1. Au3Ag4 in Immm, +2.25% uniaxial strain along [100]: DFT (r2SCAN) near-Fermi-level density of states (DOS, window half-width ≈ 0.2 eV) 0.245 states/eV per atom, strain energy 1.823 meV atom⁻¹, stress along the uniaxial loading direction (positive for tension) 1.525 GPa
2. Pt4Cu3AgSb8 in P-3m1, #164: MACE-MPA-0 (machine-learned potential) (remark: without LO-TO splitting) ω_max(Γ) 196 cm^-1
3. HgZn3S4 in P3m1, #156, biaxially strained by +2% in the (0001) plane: DFT (r2SCAN) electron band mass 0.16 m_0
4. HfSTe in P2_1/m, #11: RPA@r2SCAN formation energy per atom -1.36 eV/atom
5. AgBiTe2 (silver bismuth telluride) in R-3m, #166, initial structure: P-3m1: PET-OMAD-S (machine-learned potential) atomic volume 28.2 Å3/atom [measured: AgBiTe2 (P-3m1): volume = 29.89 Å³/atom (diffraction)]
6. MnCu2Ga in Fm-3m, started as I4/mmm: r2SCAN-L near-Fermi-level density of states (DOS, window half-width ≈ 0.2 eV) 0.322 states/eV per atom, Fermi-surface average of v_F 7.816 10⁵ m/s, spin polarization around the Fermi energy -2.79 %, maximum spin magnetic moment on a single atom 3.666 μB, ΔE (vs. Fm-3m phase) 1.42 meV atom⁻¹
7. polar orthorhombic zirconium dioxide, biaxially strained by +1.5% in the (010) plane: DFT (PBEsol) harmonic average of the effective mass of holes over crystal directions 2.144 m_0, strain energy 5.464 meV atom⁻¹, mean in-plane normal stress in the tension-positive convention 5.363 GPa
8. Zr3MoRu2Si3 in Amm2, #38, -0.5% uniaxial deformation along [001]: DFT (PBEsol) atomic volume 15.8 Å3/atom
9. CuSiO3 in Pmma, -2.4% biaxial strain in the (001) plane: r2SCAN+D3(BJ) (remark: not the ground state) maximum spin magnetic moment on a single atom 0.691 μB, mean in-plane normal stress in the tension-positive convention -4.755 GPa
10. PbCd2Te3 in C2/c, #15: r2SCAN-L near-Fermi-level density of states (DOS, window half-width ≈ 0.4 eV) 0.162 states/eV per atom
11. C5H8F4N2O in C2/c, #15, biaxially strained by -0.75% in the (001) plane: rVV10 (remark: doubtful) electron band mass 3.35 m_0
12. BaZn2As2 in P-3m1, #164, biaxially strained by +1% in the (0001) plane: hybrid DFT (HSE06) computed lowest direct bandgap 0.722 eV, median energy of optical excitations 3.763 eV